DFT results

GaBNAs in Cmm2
functional: r2SCAN+D3(BJ)
remark: doubtful
hole mass (harmonic mean over directions): 0.709 m_e

Mn6CN2 in P-31m, trigonal
functional: DFT (LDA)
remark: doubtful: it relaxed to a cell whose proportions differ from the given one's by over 8%; without LO-TO splitting
top optical phonon: 726 cm-1

CaZrP2O8 in C2/m, monoclinic
functional: DFT (r2SCAN)
volume: 13 Å³/atom

Cr6FeCoB4 in Amm2, orthorhombic
functional: PET-OMat-S (machine-learned potential)
volume: 9 Å³/atom

wurtzite HgS in P63mc
functional: DFT-PBEsol
remark: doubtful
energy of formation: -0.2 eV/atom
measured: HgS (phase not stated): formation enthalpy -58.2 kJ/mol (298 K)

TaW6Mo in P4/mmm, tetragonal
functional: SevenNet-0 (machine-learned potential)
lowest optical phonon at the zone centre (negative if imaginary): 56.37 cm⁻¹

BaCaNH in P6_3mc, hexagonal
functional: HLE17
calculated band gap: 2.4 eV

Mg6Si2NF in Fm-3m, cubic
functional: DFT (r2SCAN)
density: 2.520 g/cm³
mean distance to the nearest neighbour: 2.264 Å
lattice constant a: 8.524 Å
mean distance from the Mg site to its 2 nearest neighbours: 2.131 Å

UPd2Si2 in I4/mmm, tetragonal, +3.6% biaxial strain in the (001) plane
functional: MS1
remark: doubtful: the cells may be in different spin or electronic states, so their differences needn't come from the stated change
density of states within about 0.4 eV of the Fermi level: 0.800 states/eV per atom
largest spin moment on one atom: 2.175 μB
energy relative to the unstrained cell: -2.032 meV/atom
mean in-plane stress, positive in tension: 0.446 GPa
measured: unstrained UPd2Si2 (I4/mmm): ordered moment 2.3 μB (for U)

C32H22CuN8O4S4 in P1
functional: HSE06+D3(BJ)
mean electron mass: 2.98 m_e

Zr5Te4 in I4/m, tetragonal, -0.8% biaxial strain in the (001) plane
functional: SevenNet-0 (machine-learned potential)
volume: 25 Å³/atom
measured: unstrained Zr5Te4 (I4/m): volume 24.74 Å³/atom (293 K, diffraction)

GdNi2P2 in I4/mmm, tetragonal, -0.8% uniaxial strain along [100]
functional: EV93
density of states within about 0.2 eV of the Fermi level: 0.328 states/eV per atom
spin polarisation near the Fermi level: 0.40 %
largest spin moment on one atom: 6.743 μB